## layered perovskite strontium pyroniobate (Cmc2_1)
r²SCAN+rVV10 results
lattice parameter a: 3.958 Å
b: 26.638 Å
c-axis length: 5.711 Å
experiment: a = 3.933, b = 26.726, c = 5.683 Å (diffraction, on the paper's own axes)

## CsSbSe2 (P2_1/c)
DFT-PBEsol results
lattice parameter a: 7.579 Å
b: 10.077 Å
c-axis length: 7.428 Å
∠(a, c): 102.35 degrees